Computed values

r2SCAN+rVV10 gives H_i in indium aluminum arsenide (InAl2As3) (No. 119) an E_bind (single H interstitial) of -1.90 eV, an effective volume of one added hydrogen atom of 2.2 Å3 and a change in total magnetic moment of the cell on adding one H atom of 0.97 μB.

r²SCAN gives Al4As5InTeZn (No. 31) an average volume per atom of 25 Å3/atom.

r²SCAN gives CuTe (P-3m1) an average volume per atom of 25 Å3/atom. As measured, CuTe (Pmmn) has a volume of 22.45 Å³/atom (diffraction).

r²SCAN gives the (11-22) surface of scandium molybdenum nitride (ScMo3N6) (No. 182) a WF of 5.6 eV.

r²SCAN gives the B12C2Si(201) surface (No. 8) (remark: may be polar) an E_surf of 3.2 J m⁻².

r2SCAN+rVV10 predicts that In4Al5Sb9 (I-4m2) has a calculated density of 4.95 g/cm^3, an energy above the convex hull of competing phases of 9 meV atom⁻¹ and an E_coh per atom of 3.24 eV atom⁻¹.

r2SCAN+DMFT at 600 K with a fixed double counting gives Ti3Pt (Pm-3n) (double counting: fixed, kelvin: 600) a magnetic-ion contribution to the states at the poorer edge of the DMFT gap (0 if there is no gap or a wide band sets it) of 0.00 %.

PBEsol predicts that BCU (No. 63) has a calculated density of 12.54 g/cm^3, an energy above the convex hull of competing phases of -28 meV atom⁻¹ and a N(EF) of 1.15 per eV per atom.

HSE06 predicts that AsGaO4 (No. 63) has an average volume per atom of 11 Å3/atom. In experiments on AsGaO4 (P3121), the volume is 13.61 Å³/atom (173 K, diffraction).

r2SCAN+rVV10 gives Mg2SnI6 (R3m) a net magnetic moment μ of 0.0 μ_B/atom.

PBEsol predicts that BaMgPd (P4/nmm) has a ΔEf of -0.5 eV atom⁻¹.

r²SCAN predicts that titanium tungsten nitride (Ti2W3N5) (No. 5) has a ΔEf of -1.0 eV atom⁻¹.

r2SCAN+U+rVV10 gives copper titanium oxide (Cu2Ti3O8) (No. 12) a compression modulus of 150 GPa.

HSE06 predicts that neutral Va_Se in AgAs2LiSe2Sr4 (No. 59) (Se-rich conditions) has an energy of formation of 4.8 eV.

r²SCAN predicts that the ordered Sc1.5In0.5N(10-11) surface (No. 194) has an E_surf of 1.5 J m⁻².

r²SCAN predicts that scandium aluminum nitride (Sc4AlN3) (No. 63) has a calculated density of 3.83 g/cm^3, an energy above the convex hull of competing phases of 37 meV atom⁻¹, an E_coh per atom of 5.99 eV atom⁻¹ and a N(EF) of 0.24 per eV per atom.